{"formula": "B2 AuCd", "sg": "Pm-3m, no. 221", "xc": "DFT-PBEsol", "remark": "the lattice has imaginary phonons at 295 K in one or more functionals", "lattice constant a [Å]": 3.3176, "experimental value": "a = 3.32 Å"}
{"formula": "Pd2As", "sg": "Cmc21", "case": "r2SCAN structure, axes a < c < b", "xc": "DFT-r2SCAN", "product ρλ of resistivity and mean free path (constant mean free path, along a) [×10⁻¹⁶ Ω m²]": 25.3, "product ρλ of resistivity and mean free path (constant mean free path, along b) [×10⁻¹⁶ Ω m²]": 24.7, "product ρλ of resistivity and mean free path (constant mean free path, along c) [×10⁻¹⁶ Ω m²]": 26.3, "product ρλ of resistivity and mean free path (constant mean free path, from the conductivity's mean over directions) [×10⁻¹⁶ Ω m²]": 25.4}
{"formula": "the gas-phase reaction TaF5 + H2 → TaHF4 + HF", "xc": "PBE0-D3(BJ)", "magnitude of the transition state's imaginary frequency [cm-1]": 693, "H-H distance in the transition state (breaking bond) [Å]": 1.087, "Ta-F distance in the transition state (breaking bond) [Å]": 2.165, "F-H distance in the transition state (forming bond) [Å]": 1.108, "Ta-H distance in the transition state (forming bond) [Å]": 1.907}
{"formula": "amorphous gallium-zinc oxide (1:5 Ga:Zn)", "case": "O atom (bonded to 4 Zn; 3.01 Å from the defect) at an O vacancy holding one H (charge +1; as H on metal; the missing O was bonded to 2 Ga and 1 Zn; nearest metals Ga at 1.7 Å, Zn at 1.8 Å, Ga at 3.0 Å, Zn at 3.5 Å and Zn at 3.5 Å)", "xc": "LAK on r2SCAN geometries", "remark": "such values missed their lab check; a learned potential made the glass; includes a lasting rearrangement of the glass", "quadrupole coupling C_Q of ¹⁷O [MHz]": -1.54}
{"formula": "gaseous MnCpF", "case": "name: (cyclopentadienyl)fluoromanganese", "xc": "B2GP-PLYP-D3(BJ)//ωB97X-D3(BJ)", "remark": "not checked against measurements; spin-contaminated; an electronic state is unsure", "vertical electron affinity [eV]": -0.02}
{"formula": "amorphous carbon-doped silicon oxide (SiCOH) with a methyl/Si molar ratio of unity (represented by Si22C22O33H66)", "case": "reaction Si-O + HCl → Si-Cl + H-O of one molecule with one Si-O bond, at one 1.63 Å bond picked as typical, with the attacked Si bonded to 3 O and 1 C, and the leaving O to 2 Si at an angle of 145° to the bond", "xc": "r2SCAN+rVV10", "remark": "this method missed its lab check on reaction energies; the glass is a bond-switching model", "free energy of reaction (each gas at 1 bar, 25 °C) [eV]": 0.64, "free energy of reaction (each gas at 1 bar, 400 °C) [eV]": 1.19, "free energy of reaction (each gas at 1 bar, 900 °C) [eV]": 1.89}
{"formula": "diamond cubic Si", "sg": "Fd-3m", "case": "B on Si's site next to In on Si's site, charge -1, spin 1/2, about C3v symmetry, nucleus: In with 1 B at 2.46 Å and 3 Si at 2.56 Å, part of the defect, 2.46 Å from the atom with the most spin", "xc": "DD-PBE0 on HSE06 geometries", "net spin on the atom (in its Voronoi cell) [electrons]": 0.096}
{"formula": "half-Heusler NiZnSb", "case": "r2SCAN structure", "xc": "DFT-r2SCAN", "product ρλ of resistivity and mean free path (constant mean free path) [×10⁻¹⁶ Ω m²]": 9.86}
{"formula": "gaseous SnH2I2", "case": "name: dihydridodiiodotin", "xc": "B2GP-PLYP-D3(BJ)//ωB97X-D3(BJ)", "remark": "not checked against measurements; probably a little low, as the bonds to iodine come out too short", "vertical electron affinity [eV]": 0.38, "anion vertical detachment energy [eV]": 2.75}
{"formula": "InGaZnO4", "sg": "P2/m", "case": "F on O's site next to Li on Zn's site, with its cations ordered, in its lowest form at each charge", "xc": "DFT-HSE06", "remark": "not checked against measurements", "transition level above valence band (+1/0) [eV]": 0.21, "pressure coefficient of the transition level's height above the valence band (+1/0) [meV/GPa]": -22, "pressure coefficient of the transition level's depth below the conduction band (+1/0) [meV/GPa]": 45}
{"formula": "electron-attachment-induced fragmentation of vapor-phase B(SiCl3)Cl2 into B(SiCl3)Cl⁻ and neutral Cl", "xc": "ωB97M-V//ωB97X-D3(BJ)", "remark": "not checked against measurements; a ground state's spin is unsure", "thermochemical threshold energy at 0 K [eV]": 3.37}
{"formula": "GeO2 on Ge(001)", "case": "O atom (bonded to 2 Ge at 1.77 Å with an angle of 125°; 5.0 Å into the amorphous GeO2 from the interface) in a stack", "xc": "HSE06 ΔSCF", "remark": "atoms' shifts narrowly missed their lab check; one small model of the interface", "core-level O 1s binding-energy shift (relative to the mean line inside the amorphous GeO2) [eV]": -0.01}
{"formula": "freestanding (112)-oriented tetragonal ZrO2 (P42/nmc) thin film with a thickness of 8 cation layers", "case": "indexed on a 3.6 × 3.6 × 5.2 Å cell, bare", "xc": "r2SCAN+rVV10", "remark": "not checked against measurements; it may have no barrier to the lower form; only metastable", "mean bond length in cation layer 1 (counted from the surface, mean of both faces) [Å]": 2.079, "mean bond length in cation layer 2 (counted from the surface, mean of both faces) [Å]": 2.163, "mean bond length in cation layer 3 (counted from the surface, mean of both faces) [Å]": 2.158, "mean bond length in cation layer 4 (counted from the surface, mean of both faces) [Å]": 2.167}
{"formula": "alpha-quartz GeO2", "sg": "P3121", "case": "S on O's site, charge 0", "xc": "DFT-r2SCAN", "Bader charge of Ge (mean over 2 atoms 2.2 Å from the defect's centre) [e]": 2.26, "Bader charge of O (mean over 3 atoms 3.0 Å from the defect's centre) [e]": -1.26, "Bader charge of O (mean over 3 atoms 3.1 Å from the defect's centre) [e]": -1.26, "Bader charge of Ge (one atom 3.1 Å from the defect's centre) [e]": 2.52, "Bader charge of O (mean over 2 atoms 3.2 Å from the defect's centre) [e]": -1.25, "Bader charge of O (mean over 3 atoms 3.4 Å from the defect's centre) [e]": -1.25}
{"formula": "gas-phase dissociation Ru(PhEt)⁺ → Ru⁺ + PhEt", "case": "PhEt: ethylbenzene", "xc": "ωB97M-V//ωB97X-D3(BJ)", "remark": "not checked against measurements; an atom's spin-orbit lowering may be too small", "dissociation energy at 0 K [eV]": 2.87}
{"formula": "SiMe3(NMe2) adsorbed on amorphous HfO2 with 6.7 OH per nm²", "case": "coverage 0.84 per nm², intact", "xc": "RPBE-D3//r2SCAN+rVV10", "remark": "not checked against measurements; one small patch, and a learned potential made the glass", "adsorption energy (negative if bound) [eV]": -1.08}